First-principles data

formula  space group  system  theory  remark  highest phonon wavenumber at q = 0 (without LO–TO splitting) [cm^-1]  measured
In3Al2SbTe6  C2/m  -  PET-MAD-S 1.6 (machine-learned potential)  without LO-TO splitting  231  -
MoWGe4  Cmmm  -  PET-OMat-S (machine-learned potential)  without LO-TO splitting  249  -
LiFe2IO6  R3  -  HSE06  without LO-TO splitting  715  -
Mo2RhAg  Pmmm  in the unit cell of Mo2RhNi  PET-OMat-S (machine-learned potential)  without LO-TO splitting  262  -
Cd4SSe2Te  P2/m  -  r²SCAN  without LO-TO splitting  181  -
AlGa3P4  P3m1  -  r²SCAN  without LO-TO splitting  451  -
CoAu  P4/nmm  -  PBEsol  without LO-TO splitting  248  -
Ti6SnTe2  P-62m  -  PET-OMat-S (machine-learned potential)  without LO-TO splitting  303  -
PbSnSSe  P2/m  -  r²SCAN  without LO-TO splitting  204  -
HCl  P63mc  -  LDA  without LO-TO splitting  2743  HCl (Cmc21): highest zone-centre phonon 2748 cm⁻¹ (77 K, vibrational spectroscopy)
In2Ga2AlAs5  I-4m2  -0.8% isotropic strain within the (001) plane  r²SCAN  without LO-TO splitting  372  -
K2HgSnTe4  I-42m  in the unit cell of Rb2HgSnTe4  LDA  without LO-TO splitting  183  -
Mg3HgSe4  P-43m  +0.8% isotropic strain within the (111) plane  r²SCAN  without LO-TO splitting  296  -
GeSi3  P-6m2  -  GFN1-xTB (tight binding)  without LO-TO splitting  441  Si0.75Ge0.25 (diamond-type random alloy, Fd-3m): highest zone-centre phonon 502 cm⁻¹ (film, 300 K, Raman scattering)
SrMg2Hf2O7  I4/mmm  -  PBEsol  without LO-TO splitting  791  -
L12 CrPt3  Pm-3m  +1.5% biaxial strain in the (001) plane, other dimensions held  PBEsol  without LO-TO splitting  193  -